First-principles data

Calculations on GdIrH2 (Cmcm) with r²SCAN yield a volume of 12 Å³/atom.
Measurements on ScCl3 (R-3) find a volume of 26.11 Å³/atom (293 K, diffraction). Calculations on scandium(III) chloride (ScCl3) (R-3) with rev-vdW-DF2 yield a volume of 26 Å³/atom.
Calculations on TiBe2B2 (P-3m1) with r²SCAN yield a volume of 9 Å³/atom.
With r²SCAN, we obtain for CsZn4Sb3 (P-43m) a volume of 32 Å³/atom.
Calculations on CaCuO2 (P4/mmm) with r²SCAN yield a volume of 12 Å³/atom.
Experiment gives K2NaScF6 (Fm-3m) a volume of 15.20 Å³/atom (diffraction). Calculations on elpasolite K2NaScF6 with r2SCAN+rVV10 yield a volume of 15 Å³/atom.
Experimentally, ZrCo3B2 (P6/mmm) has a volume of 10.39 Å³/atom (diffraction). With r²SCAN, we obtain for ZrCo3B2 (P6/mmm) a volume of 10 Å³/atom.
Calculations on Mg2InN (P63/mmc) with r²SCAN yield a volume of 17 Å³/atom.
With r²SCAN, we obtain for NdTiNbO6 (P21/c) a volume of 12 Å³/atom.
Calculations on RaSbO3 (Fm-3m) with r²SCAN yield a volume of 16 Å³/atom.
With r²SCAN, we obtain for Ni2PtGa3 (Cmmm) a volume of 15 Å³/atom.
With r2SCAN+rVV10, we obtain for Na2As2SeS3 (P1) a volume of 24 Å³/atom.
Calculations on AuSnP (Cc) with optB86b-vdW yield a volume of 23 Å³/atom.
With HSE06+D3, we obtain for CuSbPoI2 (P3m1) a volume of 32 Å³/atom.
Calculations on Cs3TaSe4 (Pnma) with r2SCAN+rVV10 yield a volume of 39 Å³/atom.
Calculations on RhBO3 (P63/m) with r²SCAN yield a volume of 10 Å³/atom.
Experimentally, Li2BeF4 (R-3) has a volume of 10.82 Å³/atom (diffraction). Calculations on phenakite-type lithium tetrafluoroberyllate with r²SCAN yield a volume of 11 Å³/atom.
Calculations on (H3O)PbI3 (R-3) with r²SCAN yield a volume of 29 Å³/atom.
Calculations on Al(SCN)Cl2 (Pmc21) with r2SCAN+rVV10 yield a volume of 19 Å³/atom.
Calculations on LiTiCoSn (F-43m) with r2SCAN+rVV10 yield a volume of 14 Å³/atom.
Calculations on LiMg2Pd2Sb2 (P-4m2) with r²SCAN yield a volume of 19 Å³/atom.
In experiments on GeP (C2/m), the volume is 20.75 Å³/atom (90 K, diffraction). Calculations on tetragonal germanium monophosphide with r²SCAN yield a volume of 18 Å³/atom.
With r²SCAN, we obtain for TcRh2 (R-3m) a volume of 14 Å³/atom.
With r²SCAN, we obtain for cesium tetrafluoroaurate(III) (CsAuF4) (I-4m2) a volume of 28 Å³/atom.
Calculations on Li3MoO4(OH) (Cc) with r2SCAN+rVV10 yield a volume of 9 Å³/atom.
With PBEsol, we obtain for Mg2ZnIn (P4/mmm) a volume of 20 Å³/atom.
With r2SCAN+rVV10, we obtain for I-copper(I) tetrathiomolybdate a volume of 21 Å³/atom.
Calculations on BiCuSn4Te6 (P63) with r²SCAN yield a volume of 35 Å³/atom.
With r²SCAN, we obtain for BaPdH3 (Pm-3m) a volume of 13 Å³/atom.
Calculations on Zr2B2C (P63/mmc) with r²SCAN yield a volume of 11 Å³/atom.
With r2SCAN+rVV10, we obtain for PdHfSe2S2 (P-3m1) a volume of 22 Å³/atom.
With r²SCAN, we obtain for KW4O8 (I4/m) a volume of 11 Å³/atom.